B1 silver monobromide, biaxial ε_∥ = +1%, (111) plane
functional: r2SCAN
frequency of the lowest Γ-point optical mode (negative values denote imaginary frequencies): 77.65 cm^-1

HfTiZr2O8 (P-42m), -3% uniaxial strain along [001]
functional: LDA
energy difference ΔE with respect to the unstrained lattice: 11.13 meV per atom
longitudinal stress in uniaxial tension (+) or compression (−): -11.51 GPa

Sn2HfSiO8 (C2/m, No. 12)
functional: PBE
cell volume per atom: 11.4 Å3/atom

ordered Ga0.4Al0.6P0.6As0.4 (R3m, No. 160), biaxial ε_∥ = -0.75%, (0001) plane
functional: PBE
cell volume per atom: 21.7 Å3/atom

zincblende aluminium arsenide, under uniaxial strain of -1.2% in the [001] direction
functional: PBE
static ε_r: 11.5
experiment: unstrained AlAs (F-43m): static permittivity = 10.06 (300 K, derived from the measured refractive index)

L12 AuCu3 (Pm-3m)
functional: LDA
formation enthalpy: -0.05 eV atom⁻¹
experiment: formation enthalpy = -26.8 kJ/mol (L12)

Nb3Sb (Pm-3n)
functional: PBEsol
remark: doubtful
electronic DOS in a window of about ±0.2 eV centered on the Fermi energy: 0.482 states/eV per atom

TaHf2C3 (I4/mmm, No. 139)
functional: LDA
formation enthalpy: -0.94 eV atom⁻¹

hexagonal diamond elemental tin
functional: PBEsol
electronic DOS in a window of about ±0.2 eV centered on the Fermi energy: 0.050 states/eV per atom
isotropic shear modulus μ (Hill approximation): 23.23 GPa
polycrystalline Young's modulus (Hill): 59.06 GPa
elastic modulus C11: 77.15 GPa
elastic modulus C12: 30.02 GPa
elastic modulus C13: 20.73 GPa
experiment: Sn (I41/amd): shear modulus = 20 GPa, Young's modulus = 50 GPa (293 K, annealed)

titanium trisulphide (P21/m, No. 11)
functional: PBE+D3(BJ)
isotropic shear modulus μ (Hill approximation): 28.24 GPa
polycrystalline Young's modulus (Hill): 70.50 GPa
Poisson's ratio (Voigt–Reuss–Hill average): 0.248

W3Ta3N4 (P4mm, No. 99)
functional: LAK
remark: doubtful: it includes the strain energy of another functional's geometry
formation enthalpy: -0.65 eV atom⁻¹

CoBe3O4 (Amm2, No. 38)
functional: MACE-MPA-0 (machine-learned potential)
remark: not the ground state
bulk elastic modulus: 158 GPa

Cu2Se (Pn-3m)
functional: PBEsol+D3(BJ)
cell volume per atom: 22.4 Å3/atom
experiment: Cu2Se (F-43m): volume = 16.60 Å³/atom (diffraction)

AgYOTe (R3m, No. 160)
functional: SevenNet-0 (machine-learned potential)
isotropic shear modulus μ (Hill approximation): 7.14 GPa
polycrystalline Young's modulus (Hill): 20.30 GPa
elastic modulus C11: 47.22 GPa
elastic modulus C12: 37.21 GPa
elastic modulus C13: 44.95 GPa
elastic modulus C33: 60.19 GPa

Zn2CdO3 (Imm2, No. 44), biaxial ε_∥ = +2%, (001) plane
functional: PBEsol
length of lattice vector a: 3.378 Å
unit-cell parameter b: 10.25 Å
unit-cell parameter c: 4.583 Å
calculated density: 6.096 g/cc
average nearest-neighbour interatomic distance: 2.011 Å
smallest first-neighbour distance of zinc: 1.973 Å

MoSTe (R3m, No. 160)
functional: PBE+D3(BJ)
remark: without LO-TO splitting
highest optical phonon frequency at Γ: 414 cm^-1